Computed values

| compound | space group | system | theory | remark | result | measured |
|---|---|---|---|---|---|---|
| Ti2Pd9Sb | P4/mmm, tetragonal | - | DFT-r2SCAN | - | density 10.66 g/cm³; energy above competing phases 22 meV/atom; cohesive energy 4.63 eV/atom; states at Fermi level 0.40 per eV per atom | - |
| Cs6Pb5InBr18 | P1, triclinic | (0 0 1)-oriented surface | r²SCAN+rVV10 | - | surface energy 0.20 J/m2 | - |
| Ga2Se2S | R3m | (11-26) surface | r²SCAN+rVV10 | - | surface energy 0.43 J/m2 | - |
| Ba5O4 | I4/m, tetragonal | (1 0 0)-oriented surface | DFT-r2SCAN | - | work function 2.28 eV | - |
| LiCaAs | Pnma | - | r²SCAN+rVV10 | - | volume 20.2 Å³/atom | - |
| SrMg2Ga2N4 | P4/m | - | DFT-HSE06 | - | theoretical least direct gap 2.87 eV; theoretical band gap with spin-orbit coupling 2.86 eV | - |
| copper(I) arsenide | I-43d, cubic | - | DFT-r2SCAN | - | volume 13.7 Å³/atom | volume = 13.91 Å³/atom (diffraction) |
| Co3Be2Al | P-3m1, trigonal | (01-12)-oriented surface, nonmagnetic calculation | DFT-r2SCAN | - | surface energy 2.88 J/m2 | - |
| CrHf2N4 | Fd-3m, cubic | - | DFT-r2SCAN | - | volume 12.1 Å³/atom | - |
| lead uranate | Pbcm, orthorhombic | - | DFT-r2SCAN | - | net moment 0.00 μB/atom | - |
| CsCl-type ScPt | - | - | PBEsol, with faces that a learned potential relaxed and DFT didn't | - | formation energy of a 5 nm particle, from slabs that a learned potential relaxed and DFT didn't -0.973 eV per atom | - |
| Si11C13 | Cm, monoclinic | ion: Cu, by: interstitial, directions: 1 | HSE06 (on a learned potential's structures, which DFT didn't relax again where its forces were small, with any size correction from that potential's own relaxations, and in HSE06's lattice) | here with no correction for the supercell's size | migration barrier for interstitial Cu along the easiest path, by HSE06 1.80 eV | - |